DFT results

## tetragonal In2N4ScY in P4mm
PET-OMat-S (machine-learned potential) results
elastic constant C44: 116.9 GPa
Poisson's ratio (Hill average): 0.245
longitudinal speed of sound in a polycrystal: 6.711 km/s
transverse speed of sound in a polycrystal: 3.901 km/s
elastic Debye temperature: 545.8 K

## zinc-blende InP, external pressure of 4 GPa
DFT-PBEsol results
elastic constant C44: 43.62 GPa
Poisson's ratio (Hill average): 0.334
longitudinal speed of sound in a polycrystal: 5.027 km/s
transverse speed of sound in a polycrystal: 2.509 km/s
elastic Debye temperature: 290.4 K
measured: InP (F-43m) at ambient pressure: Poisson's ratio 0.292 (isotropic average of measured elastic constants), longitudinal speed of sound 4.99 km/s, transverse speed of sound 3.1 km/s, Debye temperature 425 K; InP (zinc-blende, F-43m) at ambient pressure: C44 44.2 GPa (single crystal, 298 K, average of three measurements, ultrasound velocity)

## Heusler Ni2ScSn in Fm-3m
DFT (LDA) results
elastic constant C44: 84.55 GPa
Poisson's ratio (Hill average): 0.330
longitudinal speed of sound in a polycrystal: 5.387 km/s
transverse speed of sound in a polycrystal: 2.714 km/s
elastic Debye temperature: 374.3 K

## B2 AgMg, external pressure of 2.5 GPa
DFT-PBEsol results
elastic constant C44: 61.78 GPa
Poisson's ratio (Hill average): 0.317
longitudinal speed of sound in a polycrystal: 4.522 km/s
transverse speed of sound in a polycrystal: 2.339 km/s
elastic Debye temperature: 302.4 K
measured: AgMg (Pm-3m): C44 47.5 GPa (at 300 K, by ultrasonic pulse-echo, on a single crystal)